Simulation summary

Fe2B (space group I4/mcm) / v2-sregTM / computed energy gap 0.0 eV; vs experiment: band gap = 0 eV (a metal, no gap)
SrLi2O2 (space group I41/amd) / vdW-DF-C09 / computed energy gap 3.1 eV
tetragonal Ga2Au6CaBa (space group P4mm, no. 99), 1 + 1 superlattice / HSE06 / computed energy gap 0.0 eV
orthorhombic WNbC2 (space group Pmc2_1, no. 26), 4 + 4 superlattice / PBEsol+DMFT / computed energy gap 0.0 eV
orthorhombic Ga2AsP (space group Pca2_1, no. 29), 2 + 2 superlattice / HSE03 / computed energy gap 1.6 eV; vs experiment: Ga2AsP (alloy, F-43m): band gap = 2.0 eV (300 K)
rhombohedral Sn2Mo3V3 (space group R32, no. 155), 1 + 1 superlattice / HSE06 / computed energy gap 0.0 eV
hexagonal SnAlTi6 (space group P-6m2, no. 187), 1 + 1 superlattice / BEEF-vdW / computed energy gap 0.0 eV
scheelite-type MoCaO4 (space group I4_1/a, no. 88) / DD-r2SCANH / computed energy gap 5.9 eV; vs experiment: band gap = 4.76 eV (single crystal, optical absorption edge)
TaNbB4 (space group P6/mmm), 2 + 2 superlattice / HSE06 / computed energy gap 0.0 eV
c-BP / LDA / computed energy gap 1.2 eV; vs experiment: band gap = 2.0 eV (adamantine, 300 K)
tetragonal SrSe2Te (space group P-42_1m, no. 113) / WC / computed energy gap 1.0 eV
rhombohedral MoNbSe4 (space group R3m, no. 160), 1 + 1 superlattice / HSE06+D3(BJ) / computed energy gap 0.0 eV